First-principles data

Crystal, Space group, Case, Functional, Remark, Result, experiment
tin(IV) oxide(0001), P3221, 10.4 Å film, PBE, -, electron affinity 5.33 eV, SnO2 (P42/mnm): electron affinity 4.8 eV
ZrTiSe4, P2/m, "sheet, 1 layer", vdW-DF-C09, doubtful: it includes the strain energy of another functional's geometry, formation energy -1.19 eV per atom, -
BaTi2As2O, P4/mmm, -, PBEsol, -, lattice constant a 4.006 Å; lattice constant c 7.239 Å, "a = 4.046, c = 7.272 Å (powder)"
cadmium zinc mercury sulfide (Cd9Zn2HgS12), Cm, -, LDA, -, electron effective mass 0.10 electron masses, -
titanium tungsten aluminum carbide (Ti3W3Al2C4), P-3m1, "Fe-for-Al substitution, 16.7% Fe", PBE, -, density of states within about 0.4 eV of the Fermi level 0.399 states/eV per atom; spin polarisation near the Fermi level -6.13 %; net spin moment of the cell 3.12 μB; largest spin moment on one atom 2.695 μB, -
sodium cobalt ruthenium oxide (Na2CoRuO4), C2/m, "(0 1 0) facet, 7.6 Å film", PBE, -, magnetic moment 0.56 μB per atom, -
ordered Si0.875Ge0.125, P-43m, "neutral vacancy on the Si sublattice (next to 1 Ge and 3 Si), 32-atom cell, Ge-rich", PBE, -, formation energy 3.46 eV, -
Mn-Fe-Pt-Ni compound MnFePtNi5, Pmm2, -, PBE, -, density of states within about 0.4 eV of the Fermi level 0.792 states/eV per atom; spin polarisation near the Fermi level -28.06 %; largest spin moment on one atom 3.367 μB, -
ω-titanium(11-20), -, 6.9 Å film, r2SCAN, -, calculated band gap 0.00 eV, "bulk Ti (P63/mmc): band gap 0 eV (a metal, no gap)"
Ru-Co-Ni-Al compound RuCoNi3Al5, Amm2, -, PET-OMat-S (machine-learned potential), -, volume 12.3 Å³ per atom, -
ordered NaBr0.25Cl0.75, Pm-3m, "Te-for-Cl substitution, 1 in 12", PBEsol, -, net spin moment of the cell 1 μB; largest spin moment on one atom 0.332 μB, -
BiSbSe2Te, R3m, -, PBE+D3(BJ), -, lowest optical phonon at the zone centre (negative if imaginary) 50.09 cm⁻¹, -
Al3As2Sb, P3m1, -, PBE+D3(BJ), -, calculated widest gap near the Fermi level 0.692 eV; calculated gap between filled and empty levels 0.692 eV, -
NaCO2, P21/c, "(001) surface, 15.6 Å film", r2SCAN, doubtful, work function 4.55 eV, -
Ga2InPSb2(0 1 0), Imm2, 4.3 Å film, PET-OMat-S (machine-learned potential), -, surface energy 0.38 J/m², -
laurionite-type HPbOBr(1 0 0), -, 7.3 Å film, PBEsol, -, surface energy 0.32 J/m², -
Al3Ga2InAs2P4, Cm, -, r2SCAN, -, hole mass (harmonic mean over directions) 0.312 m_e; energy of mixing from InGa2Al3As6 and InGa2Al3P6 in the Cm structure 1.926 meV/atom, -
ordered Sn0.75Ge0.25SSe, -, 2D form, PBE, -, calculated band gap 0.61 eV, -
dinickel boride, I4/mcm, "neutral B interstitial, 24-atom cell, Ni-rich", PBEsol, -, formation energy 3.17 eV, -
Ge3N4, P31c, "O substituting for N (site 1 of 4), 1 in 16", PBEsol, -, lattice constant a 8.282 Å; lattice constant c 5.996 Å; mean distance from the doped site to its 3 nearest neighbours 1.930 Å; change in volume per atom 1.898 %, -
ordered Ba0.25Sr0.75S, Pm-3m, -, PBE, -, longitudinal speed of sound in a polycrystal 4.812 km/s; transverse speed of sound in a polycrystal 2.829 km/s; elastic Debye temperature 302.3 K, -
Cd3HgTe4, Cm, "(010) surface, 11.5 Å film", PBEsol, -, mean distance to the nearest neighbour 2.778 Å; distance between the film's outermost nuclei 9.619 Å; shortest distance between two atoms 2.742 Å, -
HfTiN, Cmmm, "Zr substituting for Hf, 1 in 8", r2SCAN, -, density of states within about 0.4 eV of the Fermi level 0.434 states/eV per atom, -
zinc-blende aluminum monophosphide(1 1 0), -, 7.8 Å film, PBE, -, electron affinity 4.32 eV, -